According to DFT (r2SCAN), the (100) facet of B4 Mo1 Ta2 Ti3 [Amm2] (remark: on the TiTa2Mo side of (100), with the saddle 1.00 eV below the gas) has a r2SCAN E_act for surface dissociation of H₂O (gas-phase initial state) of 0.00 eV.

According to hybrid DFT (HSE06), Cu16 Gd15 O48 V1 [R3] (remark: the magnetic order is undecided) has a magnetic moment per atom of 0.06 μB/atom.

At the DFT (r2SCAN) level, the (101̄1) facet of dehydrated dioptase (CuSiO₃) shows a surface energy σ of 0.65 J/m2.

At the DFT (r2SCAN) level, the (130) facet of S4 Tl1 Y6 [Cmcm] (remark: on (130), next to Y) shows a r2SCAN H₂* dissociation barrier of 0.07 eV, a final-state energy for H₂ dissociation onto adjacent sites (r2SCAN) of -1.30 eV and a r2SCAN saddle-point energy for H₂ dissociation of -0.15 eV.

In experiments on MgSb2O6 (P42/mnm), the volume is 10.97 Å³/atom (diffraction). According to DFT (r2SCAN), MgSb2O6 [P42/mnm] has a V/N of 11.2 Å³/atom.

According to r2SCAN+rVV10, Hg4 Mg1 O5 [P3m1] (remark: the magnetic order is undecided) has a maximum local moment m_max of 0.06 Bohr magnetons, a magnetisation μ0M of 0.00 T and a Fermi-level spin polarization magnitude of 34 %.

At the DFT (r2SCAN) level, Al1 Ga3 N4 [Pmn2₁] shows a mass per unit volume of 5.45 g cm⁻³, an energy above the convex hull of competing phases of 2 meV per atom and a cohesive energy of 4.80 eV/atom.

According to DFT (PBEsol), B4 Fe2 V1 [Immm] has a mass per unit volume of 6.35 g cm⁻³, an energy above the convex hull of competing phases of -3 meV per atom and a total density of states (TDOS) at EF of 0.56 per eV per atom.

According to DFT (r2SCAN), Cu1 S8 Zr4 [F4̄3m] has a V/N of 21.8 Å³/atom.

At the DFT (r2SCAN) level, the (100) facet of tau-boride Zr₂Co₂₁B₆ shows a surface energy σ of 2.62 J/m2.

In experiments on Ni2 Si2 Th1 (I4/mmm), the volume is 15.87 Å³/atom (diffraction). According to DFT (PBEsol), Ni2 Si2 Th1 [I4/mmm] has a V/N of 15.5 Å³/atom.

According to DFT (r2SCAN), Ga4 Hg1 Rh5 [P4/mmm] has a r.m.s. velocity on the Fermi surface of 7.13 10⁵ m/s, a ħω_p,a of 4.81 eV, an ωp,b of 4.81 eV and a ħω_p,c of 4.19 eV.